Q: What does DFT-r2SCAN give for iron incorporated on the platinum sublattice in K₃PtH₅ (P4/mbm, No. 127) (1 of 4 replaced)?
A: The unit cell dimension a is 7.335 angstrom, the unit-cell edge length c is 5.734 angstrom, the average of the 4 shortest interatomic distances from the doping site is 1.621 angstrom and the relative change in volume per atom is -0.063 %.

Task: estimate the DFT-PBEsol result for a slab cut parallel to the (101) plane of BaMg (around 12 Å in thickness).
Answer: unit cell dimension a 4.295 angstrom, lattice parameter b 6.045 angstrom, ⟨dNN⟩ 3.557 angstrom and height difference Δz between the highest and lowest atoms 9.422 angstrom

When LiPVO4F (P-1) is measured, a = 5.173, b = 5.308, c = 7.261 Å (triclinic tavorite-type, 300 K, neutron powder diffraction, on the paper's own axes).
Task: estimate the DFT-r2SCAN result for tavorite-type LiPVO₄F.
Answer: unit cell dimension a 5.157 angstrom, lattice parameter b 5.300 angstrom and unit-cell edge length c 7.271 angstrom

Q: What does DFT-r2SCAN give for F substituting for O in GaAlO2 (R-3m) (1 in 14)?
A: The unit cell dimension a is 2.807 angstrom, the unit-cell edge length c is 18.69 angstrom, the average of the 4 shortest interatomic distances from the doping site is 2.095 angstrom and the relative change in volume per atom is 3.146 %.